According to r2SCAN, W substituting for Ti in TiNb6Ga in Amm2 (1 in 4) has a lattice constant a of 3.375 Å, a lattice constant b of 9.086 Å, a lattice constant c of 9.135 Å, a mean distance from the doped site to its 14 nearest neighbours of 3.005 Å and a change in volume per atom of -0.218 %.

According to PBEsol, a neutral Ge antisite on the Sn site (next to 1 Si and 3 Sn) in Sn$_{3}$Ge$_{7}$Si$_{2}$ in P3m1 (vs. pure elements, 36 atoms/cell) has a formation energy of -0.33 eV.

At the SG4 level, P-site As (site 2 of 4) in ordered GaP$_{0.8}$Sb$_{0.2}$ in R3m (on 1 of 16 sublattice sites) shows a computed gap between filled and empty levels of 0.000 eV.

According to r2SCAN, Ru-site Cu in TaMn$_{4}$Ru in F$\bar{4}$3m (on 1 of 4 sublattice sites) has a lattice constant a of 6.627 Å, a mean distance from the doped site to its 16 nearest neighbours of 2.764 Å and a change in volume per atom of -0.278 %.

According to PBEsol, the (0001) surface of Ta$_{4}$Mo$_{3}$ in R$\bar{3}$m (13.1 Å thick film) has a computed band gap of 0.00 eV.

According to HSE06, Sb$_{4}$SiSe$_{8}$ in F$\bar{4}$3m has a median energy of the optical transitions of 3.918 eV.

According to PBEsol, HfSb in P2$_{1}$3 has a density of states within about 0.4 eV of the Fermi level of 0.408 states/eV per atom.

At the r2SCAN+D3(BJ) level, Se-site Sb (site 5 of 6) in TaW$_{3}$S$_{2}$Se$_{6}$ in Pm (on 1 of 12 sublattice sites) shows a substitution energy of 2.21 eV.

According to HSE06, ordered K$_{0.25}$Na$_{0.75}$CuS in C2/m has a computed band gap of 1.42 eV.

At the r2SCAN+rVV10 level, a neutral Mn antisite on the Y site in BaYMnS$_{4}$ in P2$_{1}$/m (28-atom supercell) shows a density of states within about 0.4 eV of the Fermi level of 0.261 states/eV per atom, a spin polarisation near the Fermi level of 95.90 %, a net spin moment of the cell of 20 μB and a largest spin moment on one atom of 4.106 μB.

According to PBEsol, ZnSiO$_{3}$ in R3m has a computed widest gap near the Fermi level of 2.021 eV and a computed gap between filled and empty levels of 2.021 eV.

At the PBEsol level, a neutral Y antisite on the In site in YScAgIn in F$\bar{4}$3m (32-atom supercell) shows a density of states within about 0.4 eV of the Fermi level of 1.043 states/eV per atom.

According to PBEsol, the (010) surface of Y$_{6}$CSe$_{5}$ in C2/m (11.9 Å thick film) has a density of states within about 0.2 eV of the Fermi level of 0.607 states/eV per atom.

According to r2SCAN+rVV10, Sn2BiTaO6 in R3 has a computed widest gap near the Fermi level of 2.325 eV and a computed gap between filled and empty levels of 2.325 eV.

At the vdW-DF-cx level, a (100)-oriented film of IrNi$_{4}$ (~8 Å slab cut parallel to {310} of the cubic parent structure, with Pt occupying the outermost Ni sites) shows a magnetic moment of 0.45 μB/atom.

According to r2SCAN+D3(BJ), a neutral missing Ga atom (next to 1 In and 3 S) in ordered In$_{0.25}$Ga$_{0.75}$Se$_{0.5}$S$_{0.5}$ in P$\bar{3}$m1 (vs. pure elements, 48 atoms/cell) has a formation energy of 2.71 eV.

According to HSE06, the (11$\bar{2}$0) surface of Ti$_{2}$SnN in R3m (6.1 Å thick film) (remark: doubtful: it includes the strain energy of another functional's geometry) has a surface energy of 1.56 J/m2.

At the HSE06 level, the (100) surface of Ag$_{3}$SiTe$_{4}$ in I$\bar{4}$2m (9.2 Å thick film) shows a computed band gap of 0.00 eV.

At the r2SCAN level, a neutral O vacancy in SrRuTeO6 in P312 (27-atom cell, from the pure elements) shows a formation energy of 3.01 eV.

According to LAK, the (11$\bar{2}$0) surface of KBr$_{3}$ in R$\bar{3}$m (10.6 Å thick film) has an ionization potential of 6.54 eV.

At the HISS level, Ta-site Te (site 1 of 2) in 4Hb-TaS$_{2}$ (8.33% Te doping) shows a density of states within about 0.4 eV of the Fermi level of 0.446 states/eV per atom.

At the OFR2 level, a neutral Mo vacancy (site 3 of 3) in WMo3S2Te6 in Cm (24-atom cell) shows a computed gap between filled and empty levels of 0.000 eV.

At the sX-LDA level, La2SeS3 in Imm2 shows a computed band gap of 2.01 eV.

According to MS-PBEl, Mo-site Zn in MoAl$_{5}$ in R$\bar{3}$c (on 1 of 8 sublattice sites) has a density of states within about 0.4 eV of the Fermi level of 0.315 states/eV per atom.

At the r2SCAN level, Np-site Y in rock-salt NpN (on 1 of 16 sublattice sites) (remark: doubtful) shows a substitution energy of -0.76 eV.

According to HISS, the (010) surface of Sc$_{6}$Zn$_{5}$Si in Cmmm (14.0 Å thick film) has a computed band gap of 0.00 eV.

According to r2SCAN+rVV10, Ag$_{2}$TeI$_{4}$ in I4/m has an electron effective mass of 0.67 m_e.

According to r2SCAN+D4+SOC, CsAcTe$_{2}$ in R$\bar{3}$m has a computed band gap of 1.96 eV.

At the r2SCAN level, Cr substituting for Mn in MnAl6 in Cmcm (1 in 4) shows a lattice constant a of 7.503 Å, a lattice constant b of 6.415 Å, a lattice constant c of 8.771 Å, a mean distance from the doped site to its 10 nearest neighbours of 2.547 Å and a change in volume per atom of 0.892 %.

At the r2SCAN level, YTaN$_{2}$ in P6$_{3}$/mmc shows a lattice constant a of 3.172 Å, a lattice constant c of 11.07 Å, a density of 10.26 g/cm³, a mean distance to the nearest neighbour of 2.269 Å and a shortest distance between two atoms of 2.242 Å.

According to PBEsol, a neutral missing O atom (4-fold site) in Li$_{2}$HfTeO$_{6}$ in R3 (70-atom supercell) has a computed widest gap near the Fermi level of 2.329 eV and a computed gap between filled and empty levels of 2.329 eV. As measured, undoped Li2HfTeO6 (R3) has a band gap of 3.98 eV (powder).

At the vdW-DF3-opt2 level, Co-site Cr in C15 NbCo$_{2}$ in Fd$\bar{3}$m (on 1 of 16 sublattice sites) shows a density of states within about 0.4 eV of the Fermi level of 1.468 states/eV per atom.